Calculated properties

Zr4RuCu (Cmmm), +0.5% biaxial strain in the (100) plane
functional: HISS
calculated bandgap: 0.00 eV

HfTiWN3 (I4mm)
functional: DFT-HSE06
calculated bandgap: 0.00 eV

Ru2Ge3 (P-4c2), at 3 GPa
functional: MN12-SX
calculated bandgap: 1.22 eV
experiment: Ru2Ge3 (tetragonal high-temperature phase, P-4c2) at ambient pressure: band gap = 0.34 eV (high-temperature phase, gap derived from resistivity, resistivity vs temperature)

Co4Cu5 (I4/mmm)
functional: DFT (LDA)
calculated bandgap: 0.00 eV

Cu2CrS4 (P-42m), -1% biaxial strain in the (001) plane
functional: mTASK
calculated bandgap: 0.50 eV

NaAgAl2S2Te2 (C2)
functional: DFT-HSE06
calculated bandgap: 2.75 eV

ordered Sn0.6Si0.3Ge0.1 (R3m), at 1.5 GPa
functional: DFT-HSE06
calculated bandgap: 0.23 eV

PdPt2TeS4Se (P1)
functional: optB88-vdW
calculated bandgap: 0.00 eV

ZrSiO4 (P6_3mc)
functional: r2SCAN+rVV10
calculated bandgap: 5.26 eV
experiment: ZrSiO4 (phase not stated): band gap = 6.5 eV (approximate)

ordered CuIn0.5Ga0.5O2 (P2/m)
functional: mBJ
calculated bandgap: 0.91 eV

Li2MgBr4 (Cmmm), +1.5% shear, axes [100] and [001]
functional: LAK
calculated bandgap: 5.59 eV

GaAs (P4_2/mnm)
functional: r2SCAN+D4
calculated bandgap: 1.01 eV
experiment: GaAs (F-43m): band gap = 1.42 eV (296 K, photoluminescence peak)

CoPtAl5 (Cm)
functional: DFT-HSE06
calculated bandgap: 0.00 eV

BeZn4Se2Te3 (Cm)
functional: DFT-HSE06
calculated bandgap: 2.12 eV

K5AuO2Se (P4/mmm)
functional: DFT-HSE06
calculated bandgap: 2.61 eV

ordered Sn0.5Ge0.25Si0.25 (Fmm2)
functional: DFT-PBEsol
calculated bandgap: 0.00 eV

Sr2HfS4 (Pbam), +1% [010] uniaxial strain
functional: DFT-PBEsol
calculated bandgap: 1.34 eV

CsNaCdSnS4 (I-4)
functional: DFT-HSE06
calculated bandgap: 2.96 eV

Ba2LaTaO6 (C2/m)
functional: DD-RSH-CAM
calculated bandgap: 6.26 eV

SrBiAsO6 (P312), -1.2% biaxial strain in the (0001) plane
functional: rMGGAC
calculated bandgap: 3.02 eV

ordered In1.5Ga0.5SSe2 (P1)
functional: DFT-HSE06
calculated bandgap: 1.91 eV

ordered In0.5Ga0.5S0.75Se0.25 (P3m1), at 1.5 GPa
functional: r2SCAN50
calculated bandgap: 4.06 eV

Nb2Ru (I4/mmm)
functional: DFT-PBEsol
calculated bandgap: 0.00 eV

WHf3Se8 (P-6m2), on the lattice of WHf3S8
functional: HSE12s
calculated bandgap: 0.00 eV